## NaOH·H2O (Pna21)
r²SCAN results
enthalpy of formation: -1.2 eV/atom
experiment: NaOH(H2O) (Pbca): formation enthalpy = -1.266 eV/atom (298 K)

## AlBO₄Sr (Pccn)
GGA-PBEsol results
enthalpy of formation: -2.9 eV/atom

## Al₂In₂O₁₀Si₃ (Fdd2)
r2SCAN+rVV10 results
enthalpy of formation: -2.7 eV/atom

## Cu₂Ga₃Sc (P6/mmm)
r²SCAN results
enthalpy of formation: -0.3 eV/atom

## AsLi₂NaS₄ (Pna2₁)
r²SCAN results
enthalpy of formation: -0.9 eV/atom

## RbCuTeS3 (P21/m)
r²SCAN results
enthalpy of formation: -0.5 eV/atom

## Lu₃Pd₄Sc (Im3̄m)
GGA-PBEsol results
enthalpy of formation: -0.9 eV/atom

## V-phase Nb₄Ni₄Si₇
r²SCAN results
enthalpy of formation: -0.7 eV/atom

## Al₄Mg₄Si₃ (Immm)
r²SCAN results
enthalpy of formation: 0.1 eV/atom

## ClFRb (I4/mmm)
r²SCAN results
enthalpy of formation: -2.0 eV/atom

## FK₂NbO₃ (I4mm)
r2SCAN+rVV10 results
enthalpy of formation: -2.9 eV/atom

## HfNiRh₅V (P4/mmm)
r²SCAN results
enthalpy of formation: -0.6 eV/atom

## Na4ZnPCl3 (P63/mmc)
r²SCAN results
enthalpy of formation: -1.6 eV/atom

## Hg₂O₄U (R3̄m)
r2SCAN+rVV10 results
enthalpy of formation: -2.0 eV/atom

## NaSe₂Sn (R3̄m)
r2SCAN+rVV10 results
enthalpy of formation: -0.8 eV/atom

## PbS₄Ta₂ (R3̄m)
vdW-DF-cx results
enthalpy of formation: -1.0 eV/atom

## rhombohedral Sb₂Te₃ (R3̄m)
r2SCAN+D4 results
enthalpy of formation: -0.1 eV/atom
experiment: formation enthalpy = -59.05 kJ/mol, or -0.1224 eV/atom (powder, 298 K, EMF with glycerol electrolyte)

## WSeBr4 (Cc)
r²SCAN results
enthalpy of formation: -0.5 eV/atom

## CdGeLi₂Se₄ (Pmn2₁)
r²SCAN results
enthalpy of formation: -0.9 eV/atom

## LiSc2Be8P8 (C2/m)
r²SCAN results
enthalpy of formation: -0.7 eV/atom

## I₃OW (Immm)
r2SCAN+rVV10 results
enthalpy of formation: -0.8 eV/atom

## LiSn (Pmma)
r²SCAN results
enthalpy of formation: -0.3 eV/atom
experiment: LiSn (ζ): formation enthalpy = -70.2 kJ/mol

## HgRuSc₂ (P4/mmm)
r²SCAN results
enthalpy of formation: -0.6 eV/atom

## Cu2Ga2Te3S (Cm)
r2SCAN+rVV10 results
enthalpy of formation: -0.4 eV/atom